{"formula": "1T-VTe2", "sg": "P-3m1", "case": "-0.5% uniaxial strain along [0001]", "xc": "LDA", "DOS within ~0.2 eV of EF [states/eV per atom]": 0.833, "average vF [10⁵ m/s]": 2.848, "degree of spin polarisation around EF [%]": -1.46, "largest local magnetic moment (spin contribution) [μB]": 0.475, "M_orb for the most magnetic atomic species [μB]": 0.000}
{"formula": "Rh2CoNiAl4", "sg": "R-3m", "xc": "r2SCAN", "mean atomic volume [Å³ per atom]": 12}
{"formula": "La12PdAuIn4 intermetallic", "sg": "P-62m", "case": "-2.25% biaxial strain in the (0001) plane", "xc": "PBEsol", "calculated energy band gap [eV]": 0.0}
{"formula": "C10H8N2S2", "sg": "P2_1/c", "xc": "GW (G0W0 from r2SCAN)", "calculated minimum vertical band gap [eV]": 5.147}
{"formula": "C28H16N2", "sg": "C2/c", "case": "at 3 GPa", "xc": "rVV10", "largest N–ligand distance in the first coordination shell [Å]": 1.347, "dilatation ΔV/V [%]": -12.57}
{"formula": "calcium palladium boride (Ca2Pd6B)", "sg": "Fm-3m", "xc": "PBEsol", "mean atomic volume [Å³ per atom]": 16}
{"formula": "LaAg2Ga2 intermetallic", "sg": "I4/mmm", "xc": "PET-OMat-S (machine-learned potential)", "remark": "without LO-TO splitting", "maximum zone-center phonon frequency (no LO-TO splitting) [1/cm]": 215}
{"formula": "lutetium germanide (LuGe)", "sg": "Cmcm", "xc": "r2SCAN", "bulk modulus B0 [GPa]": 90}
{"formula": "rock-salt GaN", "sg": "Fm-3m", "case": "-0.75% biaxial strain in the (110) plane", "xc": "r2SCAN", "mean atomic volume [Å³ per atom]": 9, "expt.": "unstrained GaN (P63mc): volume = 11.52 Å³/atom (diffraction)"}
{"formula": "iron carbide (Fe2C)", "sg": "I4/mcm", "xc": "PBEsol", "mean atomic volume [Å³ per atom]": 8}
{"formula": "Ni8Al2P", "sg": "Immm", "case": "+2.4% uniaxial strain along [100]", "xc": "PBEsol", "DOS within ~0.4 eV of EF [states/eV per atom]": 0.754, "strain energy per atom [meV atom⁻¹]": 5.489, "uniaxial stress σ (positive in tension) [GPa]": 6.644}
{"formula": "GaB4N3P2", "sg": "R3m", "xc": "PBEsol", "ΔEf [eV/atom]": -0.4}
{"formula": "TiAu2Al intermetallic", "sg": "P4/mmm", "xc": "r2SCAN-L", "DOS within ~0.2 eV of EF [states/eV per atom]": 0.528, "average vF [10⁵ m/s]": 5.561, "degree of spin polarisation around EF [%]": 17.23, "largest local magnetic moment (spin contribution) [μB]": 0.799}
{"formula": "Ta5Au3", "sg": "P4/mmm", "case": "on the lattice of Zr5Au3", "xc": "HSE06", "DOS within ~0.2 eV of EF [states/eV per atom]": 0.955}
{"formula": "Ti2TaV3C4", "sg": "P-3m1", "xc": "PBEsol", "total magnetic moment per atom [Bohr magnetons per atom]": 0.2}
{"formula": "CuAl2-type FeGe2", "xc": "LAK", "mean atomic volume [Å³ per atom]": 15}
{"formula": "Sb2TeO6", "sg": "Aea2", "xc": "TASK", "absorption edge at α = 10 μm⁻¹ [eV]": 3.691, "reflectance (589 nm) [%]": 15.21, "589 nm refractive index": 2.274, "optical constant k at λ = 589 nm": 0.093, "193 nm refractive index": 2.283, "optical constant k at λ = 193 nm": 0.909}
{"formula": "potassium gold sulfide (KAuS2)", "sg": "Cmcm", "xc": "HSE06", "calculated energy band gap [eV]": 1.9}
{"formula": "La2PdZnP2O2", "sg": "P-4m2", "xc": "TM", "DOS within ~0.2 eV of EF [states/eV per atom]": 0.447}
{"formula": "VGeO4", "sg": "Pmmm", "xc": "r2SCAN", "total magnetic moment per atom [Bohr magnetons per atom]": 0.2}
{"formula": "Mn3CoFe6Ni6 intermetallic", "sg": "I4mm", "case": "+3% uniaxial strain along [001], other dimensions held", "xc": "PBEsol", "mean distance to the closest neighbouring atom [Å]": 2.434, "shortest Mn–X distance (X in the first shell) [Å]": 2.437, "largest Mn–ligand distance in the first coordination shell [Å]": 2.663}
{"formula": "lead magnesium selenide (Pb3MgSe4)", "sg": "R-3m", "case": "+1.5% uniaxial strain along [1-100], other dimensions held", "xc": "PBEsol", "remark": "doubtful: the gap is so narrow that the bands may be inverted", "hole effective mass (harmonic mean over directions) [m0]": 0.134}
{"formula": "iron nickel boride (FeNi3B4)", "sg": "Pmm2", "xc": "MACE-MPA-0 (machine-learned potential)", "Voigt–Reuss–Hill shear modulus [GPa]": 112.3, "Hill Young's modulus EH [GPa]": 291.0, "VRH Poisson's ratio": 0.295, "isotropic aggregate VP [km/s]": 7.310, "vt (polycrystal) [km/s]": 3.941, "ΘD (elastic) [K]": 657.7}
{"formula": "potassium palladium mercury chloride (K2PdHg2Cl8)", "sg": "C2/m", "xc": "HSE06", "calculated energy band gap [eV]": 3.4}
{"formula": "PbMg2Cl6", "sg": "P-31m", "xc": "HSE06", "mean atomic volume [Å³ per atom]": 25}
{"formula": "Ag2ZnSiSSe3", "sg": "Cm", "xc": "mTASK", "calculated minimum vertical band gap [eV]": 2.284}
{"formula": "LaPd4Al3 intermetallic", "sg": "C2/m", "case": "-2% biaxial strain in the (0001) plane", "xc": "r2SCAN", "largest La–ligand distance in the first coordination shell [Å]": 3.147, "(0001) out-of-plane strain [%]": 2.165}
{"formula": "FePt2Pd6 intermetallic", "sg": "C2/m", "xc": "EAM (force field)", "remark": "without LO-TO splitting", "maximum zone-center phonon frequency (no LO-TO splitting) [1/cm]": 219}
{"formula": "ordered PbS0.25Se0.75", "sg": "R-3m", "xc": "HSE06", "calculated minimum vertical band gap [eV]": 0.818}
{"formula": "ordered In0.625Ga0.375Se", "sg": "Pm", "xc": "HSE06", "calculated energy band gap [eV]": 1.1}
{"formula": "CdRuGa intermetallic", "sg": "Cmcm", "case": "on the lattice of MgRuGa", "xc": "mBEEF", "DOS within ~0.2 eV of EF [states/eV per atom]": 0.362}
{"formula": "FeC4O4", "sg": "Ibam", "case": "+2% uniaxial strain along [100], other dimensions held", "xc": "HSE06", "calculated minimum vertical band gap [eV]": 3.105}